crystal & symmetry & system & functional & remark & result & expt. \\
\hline
CsRbH4As2 & Pm & - & r²SCAN & - & min. optical phonon freq. at Γ (imag. as negative) 14.53 cm⁻¹; average high-frequency dielectric constant 3.081; directionally averaged long-wavelength refractive index 1.755 & - \\
MnTa2O6 & #12 & constrained to the MnV2O6 lattice & TASK & - & largest atomic spin magnetic moment 4.507 μB & - \\
RbK2ReO4 & #82 & biaxially strained by +1.6% in the (001) plane, cell otherwise fixed & GGA-PBEsol & - & strain energy 3.022 meV/atom; average in-plane stress (tensile positive) 1.496 GPa & - \\
MgS & #194 & constrained to the MgSe lattice & HSE & - & theoretical Eg^dir 3.499 eV & - \\
zinc-blende ZnTe & - & - & HSE & - & theoretical bandgap energy 2.2 eV & band gap 2.26 eV (bulk) \\
Ti2Ru & #123 & - & GGA-PBEsol & - & (ρλ)_c 14.08 10⁻¹⁶ Ω m² & - \\
TaPt2Ni & I-4m2 & - & LDA & - & theoretical bandgap energy 0.0 eV & - \\
Mn3Pt & #221 & biaxially strained by +3% in the (110) plane, cell otherwise fixed & GGA-PBEsol & doubtful & min. optical phonon freq. at Γ (imag. as negative) 129.8 cm⁻¹ & - \\
Cu4S3O & I-42m & at 5 GPa & r²SCAN & - & average volume per atom 15 Å³ per atom & - \\
Sb3AlN3P & #156 & constrained to the In3AlN3P lattice & HSE & - & DOS near EF (about ±0.2 eV) 0.268 states/eV per atom & - \\
YScW10 & #12 & - & PET-MAD-S 1.6 (machine-learned potential) & - & polycrystalline transverse sound velocity 2.594 km s⁻¹; Debye temperature from elastic wave velocities 335.1 K & - \\
BaTiO3 & #148 & - & r²SCAN+D3(BJ)-ATM & without LO-TO splitting & highest optical phonon frequency at Γ 697 cm⁻¹ & BaTiO3 (P4mm): highest zone-centre phonon 519 cm⁻¹ (polycrystal, Raman) \\